Simulation summary

## Sc₆Ga₂N (Fm3̄m, #225), (111)-oriented surface, 5.0 Å film
r²SCAN results
surface energy γ: 1.4 J/m²

## double perovskite Ba₂YOsO₆
PBEsol results
remark: not the ground state
total magnetic moment per atom: 0.3 Bohr magnetons per atom

## Sc₄TaN₅ (Immm, #71)
MACE-MPA-0 (machine-learned potential) results
atomic volume: 11 Å3/atom

## Hf₃ZrS₇Se (P3m1, #156), Sn substituting for Hf (site 2 of 3), 1 in 12
r2SCAN+D3(BJ) results
cell length a: 3.661 Å
unit cell dimension c: 23.69 Å
average distance from the dopant site to its 6 nearest neighbors: 2.632 Å
change in cell volume per atom: 0.517 %

## Sr₂AuN (P2₁/m, #11)
PBEsol results
atomic volume: 23 Å3/atom
lab value: Sr2AuN (Cmcm): volume = 23.61 Å³/atom (diffraction)

## HNiOCl (P6₃mc, #186), (112̄0)-oriented surface, 8.3 Å film
SOGGA results
electron affinity: 5.7 eV

## La₂FeAlO₆ (I4/m, #87)
HSE06 results
remark: not the ground state
calculated electronic band gap: 3.6 eV

## Y₂PtAg (P4/mmm, #123), (110)-oriented surface, 9.9 Å film
r2SCAN+SOC results
E_vac − EF: 3.2 eV

## Mn₄VPtC₂ (Immm, #71)
PBEsol results
DOS near EF (about ±0.4 eV): 0.992 states/eV per atom
G_Hill: 169.6 GPa
Young's modulus E in the Hill approximation: 432.0 GPa
ν_VRH: 0.274
polycrystalline longitudinal sound velocity: 7.277 km s⁻¹
transverse acoustic velocity vT in polycrystalline form: 4.061 km s⁻¹

## HfCu₂Si₂ (I4/mmm, #139)
HSE06 results
DOS near EF (about ±0.2 eV): 0.168 states/eV per atom

## SmCuSb₂ (P4/nmm, #129), (100)-oriented surface, 4.3 Å film
PBEsol+SOC results
E_vac − EF: 3.7 eV

## Na₄CoO₄ (P1̄, #2), neutral vacant O site (site 3 of 4), 36-atom cell
DD-r2SCANH results
remark: not the ground state
calculated largest eigenvalue gap in the neighborhood of the Fermi level: 1.807 eV
calculated highest occupied to lowest unoccupied eigenvalue gap: 0.000 eV
total magnetization of the cell: 18 μ_B
highest spin magnetic moment among all atomic sites: 3.285 μ_B

## fluorite-type PtSn₂, (311)-oriented surface, 9.7 Å film
HSE06 results
DOS near EF (about ±0.2 eV): 0.358 states/eV per atom

## ZrAgAl (Cmcm, #63), (001)-oriented surface, 10.8 Å film
PBEsol results
DOS near EF (about ±0.2 eV): 0.693 states/eV per atom

## KMo6S8 (R-3), neutral H interstitial, 30-atom cell
r2SCAN+D3(BJ) results
DOS near EF (about ±0.4 eV): 0.544 states/eV per atom

## La₂Ni₄AgP₃ (P4̄m2, #115), neutral native Ni interstitial, 30-atom cell
PBEsol results
DOS near EF (about ±0.4 eV): 0.535 states/eV per atom

## chalcopyrite CuGaTe₂ (I4̄2d, #122), Zn substituting for Ga, 1 in 8
PBEsol results
substitutional energy: 0.0 eV

## TiHf₂TaSe₈ (C2/m, #12), Sb substituting for Se (next to 1 Hf and 2 Ta), 1 in 24
r2SCAN+D3(BJ) results
cell length a: 13.92 Å
b-axis length: 3.636 Å
unit cell dimension c: 12.63 Å
average distance from the dopant site to its 3 nearest neighbors: 2.811 Å
change in cell volume per atom: 0.702 %

## MgIrZn2 (Fmmm)
LDA results
DOS near EF (about ±0.4 eV): 0.346 states/eV per atom

## NaYTl₂Cl₆ (R3̄, #148), (112̄0)-oriented surface, 7.5 Å film
SOGGA results
remark: doubtful: it includes the strain energy of another functional's geometry
surface energy γ: 0.2 J/m²

## LaYAg₂ (Fm3̄m, #225), (110)-oriented surface, 7.8 Å film
SOGGA results
remark: doubtful
DOS near EF (about ±0.2 eV): 1.209 states/eV per atom

## K₂NaCdF₆ (I4/m, #87), Hg substituting for Cd, 1 in 4
r2SCAN+SOC results
DOS near EF (about ±0.4 eV): 0.526 states/eV per atom

## BaInSnH (P3m1, #156)
HSE06 results
calculated largest eigenvalue gap in the neighborhood of the Fermi level: 0.849 eV
calculated highest occupied to lowest unoccupied eigenvalue gap: 0.849 eV

## Ga₈As₅N₃ (I4/mmm, #139)
SCAN+rVV10 results
remark: doubtful: it includes the strain energy of another functional's geometry
mixing enthalpy with respect to Fm3̄m GaN and Fm3̄m GaAs: 438.1 meV atom⁻¹

## Hf₂SeTe₃ (Pm, #6), isolated sheet, 3 layers
r²SCAN results
DOS near EF (about ±0.2 eV): 0.106 states/eV per atom

## Zr₁₂ON₃ (P312, #149)
MACE-MPA-0 (machine-learned potential) results
G_Hill: 49.99 GPa
Young's modulus E in the Hill approximation: 132.5 GPa
highest Γ-point phonon frequency of the simulation cell: 453.9 cm-1
mixing enthalpy with respect to P3̄1c Zr₃O and P3̄1c Zr₃N: 1.242 meV atom⁻¹
ν_VRH: 0.326
polycrystalline longitudinal sound velocity: 5.424 km s⁻¹

## RhTeBr (P2₁/m, #11), isolated sheet, 2 layers
HSE06+D3 results
mean NN distance: 2.549 Å
separation of the outermost nuclei along the surface normal: 12.37 Å
mean layer spacing: 7.434 Å

## SnGe₂ (C2/m, #12), (100)-oriented surface, 9.0 Å film, hydrogen-capped
r²SCAN results
E_surf with the bulk solid and H₂ molecules as reference states: 0.724 J/m²

## MgNiSi (P4/nmm, #129), neutral Si antisite on the Mg site, 48-atom cell, from the pure elements
r²SCAN results
remark: doubtful
defect formation enthalpy ΔHf: 1.1 eV

## CsSrBr₃ (R3̄, #148), (101̄1)-oriented surface, 13.4 Å film
BLYP results
ionization energy: 5.4 eV

## LaCoAl (P2₁/c, #14)
r²SCAN results
shortest nearest-neighbor distance: 2.376 Å

## NbRuAl2 (P4/mmm)
HSE06 results
stiffness matrix element C33: 276.8 GPa
stiffness matrix element C44: 123.8 GPa
ν_VRH: 0.246